Relaxed structures from a DFT study of Cr on C's site in C (Fd-3m)

They can include metastable forms and reference structures, such as a clean host or a free molecule. Learned potentials proposed many of the starting structures, and made any amorphous part.

A periodic cell (C127Cr, charge +2, net moment 2 μB), relaxed in DD-RSH-CAM:
128
Lattice="7.1195 -7.1195 0 7.1195 0 7.1195 0 -7.1195 7.1195" pbc="T T T"
C 4.876 -3.975 1.341
C 3.133 -2.24 1.339
C 1.458 -0.572 1.449
C 6.548 -5.618 1.481
C 4.005 -4.888 2.231
C 2.233 -3.119 2.23
C 7.579 -8.485 2.256
C 5.768 -6.667 2.254
C 6.68 -7.562 3.127
C 4.88 -5.778 3.136
C 8.456 -5.779 3.128
C 3.115 -4.001 3.119
C 6.673 -3.976 3.141
C 1.335 -2.24 3.135
C 4.894 -2.218 3.118
C 3.13 -0.442 3.133
C 7.573 -10.23 4.008
C 5.79 -8.451 4.01
C 9.351 -8.452 4.012
C 4.01 -6.67 4.009
C 7.571 -6.67 4.012
C 2.232 -4.888 4.003
C 5.788 -4.889 4.016
C 4.011 -3.111 4.008
C 6.677 -9.338 4.898
C 4.897 -7.559 4.898
C 8.456 -7.56 4.901
C 3.13 -5.779 4.883
C 6.676 -5.781 4.901
C 10.236 -5.782 4.899
C 1.336 -3.98 4.881
C 4.895 -4.003 4.899
C 8.457 -4.004 4.899
C 3.115 -2.22 4.897
C 6.673 -2.246 4.877
C 4.881 -0.445 4.882
C 7.581 -11.974 5.759
C 5.79 -10.223 5.787
C 9.353 -10.222 5.786
C 4.013 -8.451 5.787
C 11.124 -8.454 5.786
C 7.572 -8.447 5.789
C 2.252 -6.668 5.767
C 5.792 -6.671 5.789
C 9.352 -6.671 5.789
C 4.015 -4.89 5.787
C 7.572 -4.894 5.789
C 5.788 -3.123 5.786
C 6.549 -0.607 6.539
C 1.463 -5.648 6.563
C 6.678 -11.101 6.678
C 4.896 -9.338 6.678
C 8.457 -9.334 6.678
C 3.126 -7.562 6.679
C 6.675 -7.559 6.678
C 10.235 -7.56 6.678
C 4.897 -5.781 6.678
C 8.456 -5.782 6.678
C 12.009 -5.78 6.682
C 3.134 -3.981 6.677
C 6.675 -4.008 6.678
C 10.236 -4.004 6.678
C 4.876 -2.246 6.676
C 8.46 -2.239 6.677
Cr 7.513 -13.785 7.564
C 5.759 -11.969 7.574
C 9.379 -11.978 7.564
C 4.009 -10.228 7.568
C 7.572 -10.219 7.569
C 11.129 -10.233 7.567
C 2.257 -8.482 7.572
C 12.879 -8.493 7.564
C 5.792 -8.447 7.568
C 9.352 -8.448 7.569
C 4.014 -6.671 7.568
C 7.572 -6.671 7.568
C 11.128 -6.671 7.569
C 5.791 -4.894 7.568
C 9.352 -4.893 7.568
C 7.572 -3.122 7.568
C 8.459 -11.103 8.459
C 6.675 -9.333 8.459
C 10.236 -9.338 8.458
C 4.897 -7.56 8.458
C 8.456 -7.559 8.458
C 12.009 -7.562 8.455
C 3.126 -5.779 8.457
C 6.675 -5.782 8.458
C 10.234 -5.781 8.459
C 4.896 -4.004 8.458
C 8.457 -4.007 8.458
C 6.677 -2.24 8.46
C 11.132 -12.011 9.35
C 9.352 -10.224 9.35
C 4.014 -8.451 9.349
C 11.129 -8.452 9.349
C 7.572 -8.447 9.348
C 5.792 -6.671 9.347
C 9.352 -6.671 9.348
C 7.572 -4.894 9.348
C 9.37 -13.792 9.368
C 7.569 -11.971 9.382
C 5.788 -10.218 9.351
C 12.909 -10.238 9.35
C 10.237 -11.119 10.238
C 8.457 -9.337 10.237
C 12.016 -9.341 10.238
C 6.675 -7.561 10.235
C 10.236 -7.56 10.237
C 4.897 -5.782 10.238
C 8.457 -5.781 10.236
C 6.677 -4.004 10.238
C 11.13 -13.79 11.128
C 9.352 -12.009 11.13
C 12.91 -12.01 11.127
C 7.572 -10.23 11.128
C 11.131 -10.231 11.128
C 5.788 -8.453 11.121
C 9.352 -8.451 11.126
C 7.572 -6.671 11.123
C 12.017 -11.12 12.018
C 10.237 -9.341 12.017
C 8.456 -7.562 12.008
C 6.682 -5.78 12.009
C 12.888 -13.793 12.884
C 11.129 -12.009 12.906
C 9.353 -10.237 12.906
C 7.57 -8.491 12.875
